First-principles data

Crystal & Symmetry & System & Functional & Remark & Result & measured \\
\hline
Mo$_2$W & P-3m1 & - & r2SCAN meta-GGA & - & phonon-induced electrical resistivity parallel to the basal plane at 300 K 5.640 μΩ cm; phonon-induced electrical resistivity in the c direction at 300 K 5.361 μΩ cm; λ$_{ep}$ 0.355; electronic mean free path at T = 300 K 14.47 nm & - \\
δ′-NbN & - & ε$_{biax}$ = +2% in the (0001) plane, all other strains zero & r2SCAN meta-GGA & - & phonon-induced electrical resistivity parallel to the basal plane at 300 K 22.33 μΩ cm; phonon-induced electrical resistivity in the c direction at 300 K 17.59 μΩ cm; λ$_{ep}$ 0.210; electronic mean free path at T = 300 K 13.02 nm & unstrained NbN (cubic, Fm-3m): resistivity = 58 μΩ cm; unstrained NbN (fcc, Fm-3m): resistivity = 78 μΩ cm; unstrained NbN (phase not stated): electron–phonon coupling constant = 0.95 (femtosecond pump-probe reflectivity) \\
MoWGe$_4$ & P4/mmm & - & DFT (PBEsol) & doubtful & phonon-induced electrical resistivity parallel to the basal plane at 300 K 46.00 μΩ cm; phonon-induced electrical resistivity in the c direction at 300 K 26.00 μΩ cm; λ$_{ep}$ 0.367; electronic mean free path at T = 300 K 9.393 nm & - \\
NbTiCN & R3m & - & r2SCAN meta-GGA & - & phonon-induced electrical resistivity parallel to the basal plane at 300 K 19.66 μΩ cm; phonon-induced electrical resistivity in the c direction at 300 K 33.80 μΩ cm; λ$_{ep}$ 0.734; electronic mean free path at T = 300 K 3.838 nm & - \\
beta-ZnPd & P4/mmm & - & DFT (PBEsol) & - & phonon-induced electrical resistivity parallel to the basal plane at 300 K 4.808 μΩ cm; phonon-induced electrical resistivity in the c direction at 300 K 2.626 μΩ cm; λ$_{ep}$ 0.165; electronic mean free path at T = 300 K 31.67 nm & - \\
AlWTiC & P-6m2 & constrained to the HfWAlC lattice & DFT (PBEsol) & - & phonon-induced electrical resistivity parallel to the basal plane at 300 K 47.34 μΩ cm; phonon-induced electrical resistivity in the c direction at 300 K 81.44 μΩ cm; electronic mean free path at T = 300 K 3.057 nm & - \\
TiN & - & +1.2% axial strain in the [001] direction & DFT (PBEsol) & - & phonon-induced electrical resistivity parallel to the basal plane at 300 K 14.15 μΩ cm; phonon-induced electrical resistivity in the c direction at 300 K 16.91 μΩ cm; λ$_{ep}$ 0.694; electronic mean free path at T = 300 K 4.148 nm & unstrained TiN (fcc, Fm-3m): resistivity = 21.7 μΩ cm (293 K); unstrained TiN (rock-salt, Fm-3m): resistivity = 25 μΩ cm \\
SnNb$_2$C MAX phase & - & - & DFT (PBEsol) & - & phonon-induced electrical resistivity parallel to the basal plane at 300 K 12.19 μΩ cm; phonon-induced electrical resistivity in the c direction at 300 K 25.61 μΩ cm; λ$_{ep}$ 0.404; electronic mean free path at T = 300 K 7.807 nm & resistivity = 57.7 μΩ cm (211 MAX phase, 300 K), resistivity = 58 μΩ cm (300 K) \\
Rb & Im-3m & biaxially strained by +1.6% in the (111) plane & DFT (PBEsol) & - & phonon-induced electrical resistivity parallel to the basal plane at 300 K 16.03 μΩ cm; phonon-induced electrical resistivity in the c direction at 300 K 14.79 μΩ cm; λ$_{ep}$ 0.184; electronic mean free path at T = 300 K 17.01 nm & unstrained Rb (bcc, Im-3m): resistivity = 12.5 μΩ cm (293.15 K) \\
SnCu$_2$In & P-6m2 & constrained to the AgCu$_2$Sn lattice & r2SCAN meta-GGA & - & phonon-induced electrical resistivity parallel to the basal plane at 300 K 5.417 μΩ cm; phonon-induced electrical resistivity in the c direction at 300 K 7.850 μΩ cm; λ$_{ep}$ 0.384; electronic mean free path at T = 300 K 15.30 nm & - \\
VZrB$_2$ & P4/mmm & constrained to the ZrVC$_2$ lattice & DFT (PBEsol) & - & phonon-induced electrical resistivity parallel to the basal plane at 300 K 6.663 μΩ cm; phonon-induced electrical resistivity in the c direction at 300 K 6.257 μΩ cm; λ$_{ep}$ 0.284; electronic mean free path at T = 300 K 14.53 nm & - \\
B2 RuAl & Pm-3m & -2.25% biaxial strain in the (111) plane, other dimensions held & DFT (PBEsol) & - & phonon-induced electrical resistivity parallel to the basal plane at 300 K 5.762 μΩ cm; phonon-induced electrical resistivity in the c direction at 300 K 5.981 μΩ cm; λ$_{ep}$ 0.349; electronic mean free path at T = 300 K 9.866 nm & unstrained RuAl (Pm-3m): resistivity = 14.3 μΩ cm (polycrystal, 300 K, van der Pauw) \\